DFT results

GW (G0W0 from PBE) gives Al5As4InP2 (P3m1, no. 156) (+2% uniaxial strain along [1-100], other dimensions held) a calculated direct gap Eg,dir of 1.883 eV. As measured, SeO2 (P42/mbc) has a volume of 14.58 Å³/atom (139 K, diffraction). PET-OMat-S+D3(BJ) (machine-learned potential) gives SeO2 (P42/mbc) an atomic volume of 15.1 A^3/atom.